NiWO4 (space group P2/c), -3% biaxial strain in the (100) plane
functional: SevenNet-l3i5 (machine-learned potential)
remark: not the ground state
mean atomic volume: 11 A^3/atom
observed: unstrained NiWO4 (P2/c): volume 10.65 Å³/atom (diffraction)

ordered MgSnP1.5Sb0.5 (space group C2)
functional: HSE06
D_calc: 3.847 g/cm3
average nearest-neighbor distance: 2.561 Å
a: 13.19 Å
unit-cell edge length b: 6.015 Å
unit-cell parameter c: 6.103 Å
∠(a, c) of the conventional cell: 116.8 degrees

ZrTiCuIn (space group P4mm)
functional: LDA
calculated energy gap: 0.0 eV

MnBeZn2O4 (space group I-42m)
functional: MS0
hole effective mass (harmonic mean over directions): 2.888 m_0
largest on-site spin moment: 4.456 Bohr magnetons

VW2B2 (space group P4/mbm)
functional: PBEsol
remark: without LO-TO splitting
highest Γ-point phonon frequency: 674 cm⁻¹

Pt2NiAl3 (space group R3m)
functional: r2SCAN
DOS within ~0.2 eV of E_F: 0.453 states/eV per atom

dehydroxylated pyrophyllite (Al2Si4O11), +1.5% uniaxial strain along [010], other dimensions held
functional: r2SCAN+D3(BJ)
average nearest-neighbor distance: 1.632 Å
min. Si–1NN distance: 1.612 Å
longest Si bond length in the first coordination shell: 1.635 Å

Ti4Cd (space group Fmmm)
functional: optPBE-vdW
calculated energy gap: 0.0 eV

CuZnGaSe3 (space group Cm)
functional: HISS
calculated lowest direct bandgap: 1.712 eV

ordered La3CuSi0.5Ge0.5Se7 (space group P3)
functional: r2SCAN
mean atomic volume: 26 A^3/atom

Al5P2AsSb2 (space group R3m), -3% biaxial strain in the (0001) plane, other dimensions held
functional: r2SCAN
remark: without LO-TO splitting
highest Γ-point phonon frequency: 470 cm⁻¹

Y2Sc2GaN5 (space group Immm)
functional: r2SCAN
effective mass of electrons: 0.34 m_0

Sc6Zn2HgAl3 (space group Cmmm)
functional: r2SCAN
heat of formation: -0.5 eV per atom

Ta2Ni4Al3Ge3 (space group I4/mmm)
functional: PBEsol
heat of formation: -0.3 eV per atom

Pb4Zr3O10 (space group I4/mmm)
functional: MACE-MPA-0 (machine-learned potential)
mean atomic volume: 15 A^3/atom

ordered Sn0.1Si0.9 (space group R3m)
functional: HSE06
calculated lowest direct bandgap: 1.028 eV
hole effective mass (harmonic mean over directions): 0.236 m_0

Zn3CdS4 (space group P-43m)
functional: TPSS
mean atomic volume: 21 A^3/atom

Bi2SbS (space group R-3m)
functional: vdW-DF2
remark: without LO-TO splitting
highest Γ-point phonon frequency: 141 cm⁻¹

LiScI4 (space group P2/m)
functional: r2SCAN+D3(BJ)
calculated energy gap: 1.8 eV

TaSnSe2 (space group P-6m2), -2.25% uniaxial strain along [1-100]
functional: rev-vdW-DF2
remark: without LO-TO splitting
highest Γ-point phonon frequency: 278 cm⁻¹

TiSiO4 (space group Cmmm)
functional: vdW-DF3-opt1
hole effective mass (harmonic mean over directions): 1.779 m_0
modulus of rigidity (Hill average): 147.3 GPa
modulus of elasticity (Hill average): 370.9 GPa
Poisson's ratio (Hill): 0.259
longitudinal acoustic velocity (polycrystalline average): 10.35 km/s

Mn2C (space group Pnnm)
functional: PBEsol+DMFT
calculated energy gap: 0.0 eV

CsBrF6 (space group R-3m), +2.25% biaxial strain in the (11-20) plane, other dimensions held
functional: HISS+SOC
calculated lowest direct bandgap: 5.827 eV
strain energy: 1.159 meV atom⁻¹
average in-plane normal stress (+ tensile, − compressive): 0.383 GPa

ordered Ca2AsBr0.5I0.5 (space group R-3m), +1.5% shear strain between [11-20] and [1-100]
functional: SevenNet-0 (machine-learned potential)
strain energy: 0.356 meV atom⁻¹
shearing stress (τ): 0.251 GPa

Ra3Sr3Te2O4 (space group P-1)
functional: PBEsol
heat of formation: -2.2 eV per atom

rhombohedral Bi, -1.5% uniaxial strain along [1-100]
functional: LDA
lowest zone-center optical phonon frequency (negative if imaginary): 62.98 cm⁻¹

GaSeCl (space group P21/m), on the lattice of GaSCl
functional: PET-OMat-S+D3(BJ) (machine-learned potential)
remark: without LO-TO splitting
highest Γ-point phonon frequency: 413 cm⁻¹

WC-type RuB, +3.6% biaxial strain in the (11-20) plane
functional: HSE06
lowest zone-center optical phonon frequency (negative if imaginary): 467.9 cm⁻¹

HfTiZrPd (space group P4mm)
functional: SOGGA11
mean atomic volume: 20 A^3/atom

MgPtPdAl (space group F-43m)
functional: SCAN+rVV10
heat of formation: -1.1 eV per atom

W3VC2Si2 (space group P3m1)
functional: PET-OMat-S (machine-learned potential)
remark: without LO-TO splitting
highest Γ-point phonon frequency: 624 cm⁻¹

SnGe (space group F-43m), +3% biaxial strain in the (001) plane
functional: TM
remark: doubtful: the differences between the cells may be largely numerical noise or rounding
mean atomic volume: 29 A^3/atom